Calculated properties

DFT (PBEsol) predicts that La<sub>2</sub>MnFeO<sub>6</sub> (R-3) (remark: not the ground state) has an average volume per atom of 11.6 A^3/atom.
DFT-LDA gives Mg2SnGeO6 (R3) an average volume per atom of 10.2 A^3/atom.
PET-OMAD-S (machine-learned potential) gives NbSiC<sub>2</sub> (R3m) an average volume per atom of 12.2 A^3/atom.
DFT-LDA predicts that Sn<sub>2</sub>Sb<sub>2</sub>O<sub>5</sub> (P-3m1) has an average volume per atom of 15.4 A^3/atom.
DFT (PBEsol) gives Au<sub>2</sub>As (Fd-3m) an average volume per atom of 18.8 A^3/atom.
DFT (PBE) predicts that Ni4GeSi3 (Pm) (at 8 GPa) has an average volume per atom of 12.0 A^3/atom.
r2SCAN meta-GGA predicts that YNiSb (F-43m) has an average volume per atom of 21.2 A^3/atom. As measured, YNiSb (F-43m) has a volume of 20.96 Å³/atom (diffraction).
SevenNet-l3i5 (machine-learned potential) gives Sc2GeSiO7 (Cm) an average volume per atom of 12.3 A^3/atom.
DFT (PBE) gives Mg<sub>2</sub>InVO<sub>6</sub> (Cc) an average volume per atom of 12.3 A^3/atom.
DFT (PBE) predicts that ordered Sn<sub>0.5</sub>Ge<sub>0.5</sub>S (P4/mmm) has an average volume per atom of 22.7 A^3/atom.
r2SCAN meta-GGA predicts that hexagonal-diamond Ge (P63/mmc) (+3.6% biaxial strain in the (10-10) plane) has an average volume per atom of 24.2 A^3/atom. In the lab, unstrained Ge (Fd-3m) shows a volume of 22.63 Å³/atom (diffraction).
PET-OMAD-S (machine-learned potential) predicts that Ga<sub>2</sub>NP (P3m1) has an average volume per atom of 15.5 A^3/atom.
DFT (PBEsol) predicts that Zr<sub>2</sub>TaCo<sub>2</sub>Si<sub>3</sub> (Cmc2<sub>1</sub>) (-1.6% equibiaxial strain in (001)) has an average volume per atom of 14.2 A^3/atom.
DFT (PBE) gives Ca<sub>2</sub>CdGeO<sub>5</sub> (Pmm2) an average volume per atom of 20.4 A^3/atom.
r2SCAN meta-GGA gives Au2ZnSnTe4 (I-42m) an average volume per atom of 31.6 A^3/atom.
DFT (PBEsol) gives FePd<sub>3</sub>Cu<sub>3</sub>Al (P-4m2) (+0.8% equibiaxial strain in (001)) an average volume per atom of 13.0 A^3/atom.